Formula, Space group, System, Theory, Remark, Result, experiment
YAl4N5, I4/mmm, -, HSE06, -, theoretical bandgap 1.81 eV, -
tetragonal PdAu3, I4/mmm, uniaxially strained by -0.75% along [001], r2SCAN, -, mean transverse strain ε_trans 0.366 %, -
tetragonal GeBiSbS4, I-4m2, -, PET-OMat-S (machine-learned potential), without LO-TO splitting, highest optical phonon frequency at Γ 228 cm⁻¹, -
tetragonal BaMn2As2, I4/mmm, +3% isotropic strain within the (110) plane, PBEsol, -, strain along the (110) plane normal -1.741 %, -
hexagonal CuBr, P63/mmc, -, HSE06, -, theoretical bandgap 2.12 eV, "CuBr (cubic, F-43m): band gap 2.94 eV (293 K)"
LiSrLaSn3O9, P3m1, -, PBE, -, theoretical density 5.921 g/cm^3; mean distance to the closest neighbouring atom 2.129 angstrom; lattice parameter along the a axis 5.782 angstrom; c-axis length 7.106 angstrom; avg. NN distance at the Sn site (6 neighbors) 2.055 angstrom, -
HfZr3O8, C2/m, -, PET-MAD-S 1.6 (machine-learned potential), -, volume 10.9 Å^3/atom, -
tetragonal ScGaP2O8, P-4, +1% isotropic strain within the (001) plane, r2SCAN, -, strain energy 0.259 meV atom⁻¹; avg. in-plane stress (+ = tension) 0.244 GPa, -
monoclinic ZrWO5, Pm, -4.5% biaxial (100) strain at constant perpendicular cell length, PBEsol, -, avg. in-plane stress (+ = tension) -13.45 GPa, -
W7Mo, P-4m2, -3% uniaxial strain along [110], PBEsol, -, electronic density of states near the Fermi level (within about 0.2 eV) 0.346 states/eV per atom; strain energy 14.70 meV atom⁻¹; uniaxial stress (tension positive) -9.924 GPa, -
trigonal LaCrSeO6, P-31c, -, PBE+U, -, maximum site-projected spin moment 2.890 μ_B, -
trigonal TiSSe, P-3m1, -, LDA (VWN), -, electronic density of states near the Fermi level (within about 0.2 eV) 0.288 states/eV per atom, -
hexagonal K3P, P63/mmc, in the K3As lattice, PET-OMAD-S (machine-learned potential), -, shear modulus (VRH average) 4.29 GPa; Young's modulus E in the Hill approximation 11.34 GPa; C11 16.40 GPa; C12 11.39 GPa; C13 3.64 GPa; C33 26.02 GPa, -
BaScAg2Sb4, P4mm, -, LDA, -, electronic density of states near the Fermi level (within about 0.2 eV) 0.546 states/eV per atom, -
Ba2BiTaO6, R-3, "+1.6% biaxial strain in the (0001) plane, other dimensions held", SevenNet-0+D3(BJ) (machine-learned potential), without LO-TO splitting, highest optical phonon frequency at Γ 726 cm⁻¹, -
zinc-blende CdSe, F-43m, -, PET-OMat-S (machine-learned potential), -, volume 29.9 Å^3/atom, CdSe (P63mc): volume 28.05 Å³/atom (diffraction)